Calculated properties

YCuS2 in P2_12_12_1, orthorhombic; DFT-HSE06; mean atomic volume: 20.2 Å³/atom [expt.: YCuS2 (Pnma): volume = 21.06 Å³/atom (diffraction)]
Ta2FeB2 in P4/mbm; DFT-r2SCAN; mean atomic volume: 11.3 Å³/atom
MnFe4Al8 in I4/mmm, tetragonal; DFT-r2SCAN; mean atomic volume: 13.9 Å³/atom
Li4CoRuO6 in C2, monoclinic; r²SCAN+U; mean atomic volume: 8.5 Å³/atom
Sm5Tl3 in I4/mcm, tetragonal; DFT-PBE; mean atomic volume: 30.3 Å³/atom
MgMnS2 in Pnnm, orthorhombic; r²SCAN+rVV10; mean atomic volume: 17.3 Å³/atom
LiSrP in P6_3/mmc, hexagonal; DFT-r2SCAN; mean atomic volume: 22.2 Å³/atom
Na6UMg2P in Pmmn, orthorhombic; DFT-r2SCAN; mean atomic volume: 33.0 Å³/atom
Ag7ZrF15 in Cm; DFT-r2SCAN; mean atomic volume: 14.6 Å³/atom
Ta2V2GaAl in Cmcm, orthorhombic; DFT-r2SCAN; mean atomic volume: 15.2 Å³/atom
BiRhTe in P213; r²SCAN+rVV10; mean atomic volume: 23.3 Å³/atom
MgFeGe in Pnma, orthorhombic; DFT-PBE; mean atomic volume: 15.7 Å³/atom
ReIrB2 in P-6m2, hexagonal; DFT-r2SCAN; mean atomic volume: 10.6 Å³/atom
CeCo2Ni2Si in Amm2, orthorhombic; DFT-r2SCAN; mean atomic volume: 13.9 Å³/atom
PdSeS in P2_1, monoclinic; optB86b-vdW; mean atomic volume: 20.5 Å³/atom
La12Ni3Zn4 in R3, rhombohedral; r²SCAN+rVV10; mean atomic volume: 28.0 Å³/atom
K2SnP2 in Ibam; DFT-PBE; mean atomic volume: 32.3 Å³/atom
PaBC in I4_1/amd, tetragonal; DFT-r2SCAN; mean atomic volume: 12.8 Å³/atom
Rb2TlHgF6 in Fm-3m, cubic; DFT-r2SCAN; mean atomic volume: 19.4 Å³/atom
Rb5Nb4VO15 in P1, triclinic; DFT-r2SCAN; mean atomic volume: 16.0 Å³/atom
MnAl2O4 spinel in Fd-3m; DFT-r2SCAN; mean atomic volume: 9.8 Å³/atom
BPS3 in R3, rhombohedral; r²SCANh; mean atomic volume: 20.2 Å³/atom
AgPd2Br5 in C2/c, monoclinic; r²SCAN+rVV10; mean atomic volume: 26.5 Å³/atom
Na5Fe3O8 in P-1; r²SCAN+U; mean atomic volume: 10.8 Å³/atom
LiMgZr2 in R-3, rhombohedral; r²SCAN+rVV10; mean atomic volume: 21.5 Å³/atom
MnAs2 in Pa-3; DFT-r2SCAN; mean atomic volume: 18.6 Å³/atom
ScGaB2O6 in C2/c, monoclinic; DFT-r2SCAN; mean atomic volume: 8.4 Å³/atom
HgPt2I6 in P2_1/c, monoclinic; r²SCAN+rVV10; mean atomic volume: 36.9 Å³/atom
K5CuSb2 in R-3m, rhombohedral; DFT-PBE; mean atomic volume: 36.9 Å³/atom
MgBeZnAs2 in P3m1, trigonal; r²SCAN+rVV10; mean atomic volume: 17.4 Å³/atom
FeOF in Cmcm; r²SCAN+U; mean atomic volume: 12.3 Å³/atom
Fr2GeH6 in Fm-3m, cubic; r²SCANh; mean atomic volume: 18.8 Å³/atom